Simulation summary

LDA predicts that argutite (GeO2) has a computed E_gap of 1.52 eV. Measurements on it find a band gap of 4.68 eV (rutile, 10 K, optical absorption). HSE06@PBE gives MgIn2O4 (Fd-3m) (on the lattice of CdIn2O4) a computed E_gap of 2.98 eV. PBE predicts that rhombohedral MoSiC2 (R3m, #160) has a computed E_gap of 0.00 eV. PBE gives Sc7GaN8 (P2/m) a computed E_gap of 0.24 eV. r2SCAN predicts that rhombohedral ScInO3 (R32, #155) ((0001)-plane biaxial strain: -4.5%) has a computed E_gap of 3.79 eV. PBEsol gives CaPbTi2O6 (P4/mmm) (at 4 GPa) a computed E_gap of 1.44 eV. PBEsol predicts that Fe3CoMn2 (P3m1) has a computed E_gap of 0.00 eV. LDA predicts that tetragonal YSc2InN4 (I-4m2, #119) has a computed E_gap of 0.70 eV. HSE06@PBE predicts that Ge2STe (Cm) (-3% uniaxial strain along [010]) has a computed E_gap of 0.42 eV. rSCAN predicts that InB3N4 (P-43m) has a computed E_gap of 3.87 eV. PBE gives trigonal PbGe2SnTe5 (P3m1, #156) (P3m1 configuration, 10% heteroatomic pairs) a computed E_gap of 0.00 eV. PBEsol gives GeRuSi (F-43m) a computed E_gap of 0.00 eV.